DFT results

MgHfNbC (space group P2/c, monoclinic), 2:2 superlattice by PET-MAD-S 1.6 (machine-learned potential) => bulk modulus K 96 GPa
HfZrCN (space group P-3m1, trigonal), 4:4 superlattice by PET-OMat-S (machine-learned potential) => bulk modulus K 222 GPa
ordered Zn0.5Cd0.5As2 (space group F222, orthorhombic), 1:1 superlattice by DFT-PBEsol => bulk modulus K 50 GPa
Ti2Cu5Ni5 (space group Pmmm, orthorhombic), 1:1 superlattice by DFT-PBEsol => bulk modulus K 189 GPa
ordered InSb0.5As0.5 (space group P4/mmm, tetragonal), 3:3 superlattice by DFT-PBEsol => bulk modulus K 63 GPa
Sr2FeCuO4 (space group C2/m, monoclinic), 2:2 superlattice by MACE-MPA-0 (machine-learned potential) (remark: not the ground state; doubtful: it relaxed to a cell whose proportions differ from the given one's by over 8%) => bulk modulus K 85 GPa
Mg4Y6AlZn (space group P2/m, monoclinic), 1:1 superlattice by SevenNet-l3i5 (machine-learned potential) => bulk modulus K 47 GPa
LiIr2Si (space group Fm-3m, cubic) by SevenNet-0 (machine-learned potential) => bulk modulus K 227 GPa
LaAg2AlPb (space group I4mm), 1 + 1 superlattice by PET-OMat-S (machine-learned potential) => bulk modulus K 63 GPa
Pt10CdIn (space group Cmmm), 1 + 1 superlattice by SevenNet-0 (machine-learned potential) => bulk modulus K 204 GPa
Si2Ge2N4SO (space group Cm, monoclinic), 1:1 superlattice by SevenNet-l3i5 (machine-learned potential) => bulk modulus K 94 GPa
SrSbO2Br (space group P2_1/m, monoclinic) by MACE-MPA-0 (machine-learned potential) => bulk modulus K 35 GPa
InGaP2 (space group P3m1), 2 + 2 superlattice by hybrid DFT (HSE06) => bulk modulus K 75 GPa
2H-GaAs by GFN1-xTB (tight binding) => bulk modulus K 54 GPa [experiment: GaAs (F-43m): bulk modulus 74.8 GPa]
Co2Cu2NiAg (space group Amm2), 1 + 1 superlattice by EAM (force field) => bulk modulus K 127 GPa
Cr2Fe4CoRu (space group P-4m2, tetragonal), 1:1 superlattice by PET-OMat-S (machine-learned potential) => bulk modulus K 89 GPa